First-principles data

- Mo3Se4 (R-3), Te substituting for Se (3-fold site), 1 in 16: hybrid DFT (HSE06) calculated largest eigenvalue gap in the neighborhood of the Fermi level 1.431 eV, calculated E_gap (HOMO-LUMO) 0.115 eV [experiment: undoped Mo3Se4 (Chevrel phase, R-3): band gap = 0 eV (a metal, no gap)]
- SrHfO3 (Pnma), Mg_Hf defect, on 1 of 8 sublattice sites: DD-r²SCANH calculated largest eigenvalue gap in the neighborhood of the Fermi level 4.773 eV, calculated E_gap (HOMO-LUMO) 1.452 eV, total magnetic moment per cell 2 μB, max. atomic spin moment ms 0.700 μB [experiment: SrHfO3 (Pnma): band gap = 6.1 eV (film, spectroscopic ellipsometry)]
- post-titanite CaGe2O5, P_O defect (site 4 of 4), on 1 of 20 sublattice sites: DFT (LDA) (remark: doubtful) calculated largest eigenvalue gap in the neighborhood of the Fermi level 0.393 eV
- GaBiO4 (Cmmm), Cl_O defect (next to 1 Bi and 2 Ga), on 1 of 16 sublattice sites: mBJ calculated largest eigenvalue gap in the neighborhood of the Fermi level 2.436 eV, calculated E_gap (HOMO-LUMO) 0.000 eV
- ScAlO3 perovskite (Pnma): hybrid DFT (HSE06) calculated largest eigenvalue gap in the neighborhood of the Fermi level 6.610 eV, calculated E_gap (HOMO-LUMO) 6.610 eV
- TaCl4 (C2/m), neutral Ta interstitial, 40-atom cell: r²SCAN+D3(BJ) calculated largest eigenvalue gap in the neighborhood of the Fermi level 0.476 eV, calculated E_gap (HOMO-LUMO) 0.000 eV
- Cd2SnSe4 (I-42m), Zn_Cd defect, on 1 of 10 sublattice sites: DFT (LDA) calculated largest eigenvalue gap in the neighborhood of the Fermi level 0.916 eV, calculated E_gap (HOMO-LUMO) 0.916 eV
- Be2SeTe (P-4m2), neutral O interstitial, 32-atom cell: DD-RSH-CAM calculated largest eigenvalue gap in the neighborhood of the Fermi level 2.590 eV, calculated E_gap (HOMO-LUMO) 2.590 eV